First-principles data

monoclinic BAlN2 [C2] by SevenNet-0 (machine-learned potential) -> V/N 9 Å^3/atom
tetragonal TiZrO4 [I-4m2] by WC -> calculated VBM–CBM gap 2.3 eV; vs experiment: TiZrO4 (alloy, Pbcn): band gap 3.65 eV (diffuse reflectance at room temperature)
As2Te3, ultrathin sheet, uniaxial strain of +1.5% parallel to the shortest primitive vector, no Poisson relaxation by PBEsol+D3(BJ) -> electron affinity (EA) 4.3 eV
trigonal CrLaTeO6 [P-31m] by r2SCAN meta-GGA -> D_calc 5.485 g/cm³, average distance from each atom to its closest neighbor 2.010 Å, cell length a 5.280 Å, length of lattice vector c 10.39 Å
KLaHf2O6 [I-42m], -1.5% uniaxial strain along [001] by DFT (PBEsol) -> E_strain 2.991 meV per atom, uniaxial stress (+ tensile, − compressive) -4.845 GPa
Ba2ZrTiO6 [Pmm2], -2.25% biaxial strain in the (001) plane by MACE-MPA-0 (machine-learned potential) -> E_strain 13.86 meV per atom, avg. in-plane stress (+ = tension) -6.636 GPa
SnSiC2 [R3m], +2.4% biaxial strain in the (0001) plane by PBEsol+D3 -> V/N 14 Å^3/atom
rock-salt NaF [Fm-3m], +1% biaxial strain in the (111) plane by DFT (PBEsol) -> mean high-frequency relative permittivity 1.881, n∞ (orientational average) 1.372, double refraction (ne − no) 0.000; vs experiment: unstrained NaF (Fm-3m): refractive index 1.33 (visible light); unstrained NaF (rocksalt, Fm-3m): electronic permittivity 1.74 (long-wavelength electronic)
SnO, ultrathin sheet, uniaxial strain of +2.4% parallel to the shortest primitive vector by r2SCAN meta-GGA -> reciprocal of the direction-averaged inverse hole effective mass 4.367 m_e
Hg2SSe [P-4m2], +1% biaxial strain in the (001) plane, other dimensions held by DFT (PBE) -> lowest zone-centre optic mode frequency (negative when imaginary) 23.10 1/cm
cubic SnPbSr2O6 [Fm-3m] by MACE-MPA-0 (machine-learned potential) -> V/N 15 Å^3/atom
anatase-type ZrO2 [I41/amd] by DFT (PBEsol) -> lowest zone-centre optic mode frequency (negative when imaginary) 128.2 1/cm, mean high-frequency relative permittivity 4.477, n∞ (orientational average) 2.116, double refraction (ne − no) -0.048; vs experiment: ZrO2 (baddeleyite, P21/c): size of the birefringence 0.07 (greatest minus least index); ZrO2 (phase not stated): electronic permittivity 4.8 (refractive index squared), refractive index 2.2 (mean index)
monoclinic Zn4CdCuO6 [Cm] by SevenNet-l3i5 (machine-learned potential) -> K0 115 GPa
tetragonal PtMn3 [P-4m2], (001) in-plane biaxial strain of -2.25%, no out-of-plane cell relaxation by DFT (PBEsol) -> calculated VBM–CBM gap 0.0 eV; vs experiment: unstrained PtMn3 (cubic L1_2, Pm-3m): band gap 0 eV (metallic, no gap)
rhombohedral BiSb3Te6 [R3m], uniaxial strain ε = -3.6% along [1-100] by PET-OMat-S+D3(BJ) (machine-learned potential) -> V/N 32 Å^3/atom
YAlS3 [R-3c], at 2.5 GPa by DFT-LDA -> V/N 18 Å^3/atom